Computed values

Within PBE+D3, Li2O (Fm-3m, #225) is found to have an aggregate shear modulus of 78.7 GPa, a Young's modulus (isotropic average) of 183 GPa, an orientation-averaged Poisson's ratio of 0.161, an elastic stiffness c11 of 220 GPa, an elastic stiffness c12 of 24.9 GPa and an elastic stiffness c13 of 24.9 GPa. When it is measured, the Young's modulus is 140 GPa (ceramic), the C11 is 216 GPa and the C12 is 21.5 GPa (300 K, inelastic neutron scattering).
langbeinite-type Cd2O12S3Tl2 was studied in r2SCAN+D4, where its aggregate shear modulus equals 22.0 GPa, its Young's modulus (isotropic average) equals 54.1 GPa, its orientation-averaged Poisson's ratio equals 0.229, its elastic stiffness c11 equals 64.7 GPa, its elastic stiffness c12 equals 17.4 GPa and its elastic stiffness c13 equals 17.4 GPa. Experimentally, it has a C11 of 78 GPa (I (cubic), single crystal, Brillouin scattering) and a C12 of 30.6 GPa (I (cubic), single crystal, Brillouin scattering).
monticellite (CaMgSiO4) (Pnma) was studied in revPBE+D3, where its aggregate shear modulus equals 55.4 GPa, its Young's modulus (isotropic average) equals 141 GPa, its orientation-averaged Poisson's ratio equals 0.274, its elastic stiffness c11 equals 144 GPa, its elastic stiffness c12 equals 76.1 GPa and its elastic stiffness c13 equals 57.5 GPa. Measurements on CaMgSiO4 (Pnma) find a shear modulus of 55.2 GPa (monticellite (olivine), single crystal, 298 K, isotropic average).
EuF2 (Fm-3m) was studied in BEEF-vdW, where its aggregate shear modulus equals 27.8 GPa, its Young's modulus (isotropic average) equals 72.0 GPa, its orientation-averaged Poisson's ratio equals 0.294, its elastic stiffness c11 equals 103 GPa, its elastic stiffness c12 equals 35.6 GPa and its elastic stiffness c13 equals 35.6 GPa. In experiments on it, the shear modulus is 30.79 GPa (fluorite, single crystal, 300 K, Hill average of single-crystal constants, ultrasonic pulse), the Poisson's ratio is 0.294 (fluorite, 300 K, Hill average, ultrasonic pulse), the C11 is 121.6 GPa (fluorite, single crystal, 77 K, ultrasonic) and the C12 is 50.1 GPa (fluorite, single crystal, 77 K, ultrasonic).